With DFT-r2SCAN, we obtain for As substituting for O (site 2 of 2) in Al2CO (space group Ima2) (1 in 8) (remark: doubtful) a total magnetization of the cell of 0.000 μ_B and a largest atomic spin magnetic moment of 0.000 μ_B. Calculations on Ga_Pt (site 2 of 3) in Pt₃IrSi₄ (space group Pm) (16.7% Ga) with r2SCAN+rVV10 yield an electronic DOS in a window of about ±0.4 eV centered on the Fermi energy of 0.230 states/eV per atom. Calculations on Co₂Fe₂Mn(001) (space group C2/m) (4.5 Å film) with PET-OMat-S (machine-learned potential) yield a surface energy σ of 2.75 J m-2. Calculations on SnSi₂CGe₂(010) (space group Imm2) (5.8 Å film) with DFT-PBEsol yield a calculated band gap of 0.00 eV. Calculations on the (001) surface of altaite (PbTe) (9.6 Å film) with MACE-MPA-0 (machine-learned potential) yield a surface energy σ of 0.19 J m-2. With PBE+D3(BJ), we obtain for Te_W⁰ (site 3 of 4) in ordered WSe₁.₇₅Te₀.₂₅ (space group P3m1) (36-atom cell, from the pure elements) an E_f of 4.18 eV. With DFT-HSE06, we obtain for Al_Si in chalcopyrite MgSiN₂ (12.5% Al) a calculated largest eigenvalue gap in the neighborhood of the Fermi level of 4.425 eV, a calculated energy of the lowest unoccupied state relative to the highest occupied state of 0.142 eV and a largest atomic spin magnetic moment of 0.105 μ_B. Experiment gives undoped MgSiN2 (Pna21) a band gap of 5.6 eV (X-ray emission and absorption). With DFT-PBEsol, we obtain for Al₂Ga₂PAs₃ (space group P4̄m2) (under +0.5% of biaxial strain in the (001) plane (on the ordered crystal's own axes)) a unit cell dimension a of 3.994 Å and a cell parameter along the c axis of 11.14 Å. Calculations on Sn_In in ordered Sc₀.₆In₀.₄N (space group R3̄m) (1 in 6) with optB88-vdW yield a calculated largest eigenvalue gap in the neighborhood of the Fermi level of 1.226 eV and a calculated energy of the lowest unoccupied state relative to the highest occupied state of 0.000 eV. Calculations on the (100) surface of TiRuO4 (space group P-421m) (4.7 Å film) with DFT-PBE yield an electronic DOS in a window of about ±0.2 eV centered on the Fermi energy of 1.002 states/eV per atom. Calculations on Va_Pd⁰ in hcp Pd (36-atom cell, from the pure elements) with TPSS (remark: doubtful: it includes the strain energy of another functional's geometry) yield an E_f of 1.35 eV. Experimentally, Pd (phase not stated) has a vacancy formation energy of 1.85 eV (monovacancy enthalpy). With DFT (LDA), we obtain for the (10-10) surface of AuAgSn2 (space group P-3m1) (14.9 Å film) a surface energy σ of 0.84 J m-2. Calculations on Si₁₂ON₁₅ (space group P1) with PBE+D3 yield a calculated largest eigenvalue gap in the neighborhood of the Fermi level of 1.944 eV and a calculated energy of the lowest unoccupied state relative to the highest occupied state of 0.814 eV. With DFT-PBE, we obtain for the (010) surface of RhCoAs (space group Pnma) (7.6 Å film) a work function φ of 4.77 eV. Calculations on AlGa₃In₂Sb₆ (space group P3m1) with DFT (LDA) yield a unit cell dimension a of 4.374 Å and a cell parameter along the c axis of 21.42 Å. With DFT (LDA), we obtain for an ultrathin sheet of ordered GeS₀.₅Se₀.₅ (space group P2₁/m) (1 layer) an ionization potential (IP) of 4.92 eV. In experiments on GeS0.5Se0.5 (alloy, Pnma), the ionisation energy is 5.6 eV (XPS). Calculations on ordered Ta₀.₅Nb₀.₅N(100) (space group Amm2) (13.3 Å film) with SCAN (remark: doubtful: it includes the strain energy of another functional's geometry) yield a surface energy σ of 3.29 J m-2. Calculations on WNbO₄ (space group P4̄2₁m) with DFT-PBEsol yield a unit cell dimension a of 4.921 Å, a cell parameter along the c axis of 5.621 Å, a crystal density of 8.313 g/cm3, an avg. NN distance r_NN of 1.992 Å and a shortest nearest-neighbor distance of 1.941 Å. Calculations on BaSrGaVO6 (space group F-43m) with TPSS (remark: doubtful: it includes the strain energy of another functional's geometry) yield an E_form of -2.54 eV per atom. Calculations on an ultrathin sheet of SnGeSeTe (space group P2₁/m) (1 layer) with rev-vdW-DF2 (remark: doubtful) yield an ionization potential (IP) of 4.35 eV. With DFT-PBEsol, we obtain for Va_Ba⁰ (site 2 of 2) in BaI₂ (space group P31m) (27-atom cell, Ba-rich) (remark: doubtful: it includes the strain energy of another functional's geometry) an E_f of 6.72 eV. With PBE+rVV10L, we obtain for C54 TiGe2 (space group Fddd) a calculated band gap of 0.00 eV. In experiments on it, the band gap is 0 eV (metallic, no gap). With PBEsol+D3, we obtain for CdMgAsCl(112̄0) (space group P3m1) (8.8 Å film) (remark: doubtful: the cells may differ in a second way, such as a distortion that only some of them made, so their differences needn't come from the stated change) an EA of 5.00 eV. Calculations on Sn₅CdO₆ (space group Pmm2) with DFT-PBE (remark: doubtful) yield an electronic DOS in a window of about ±0.4 eV centered on the Fermi energy of 0.104 states/eV per atom.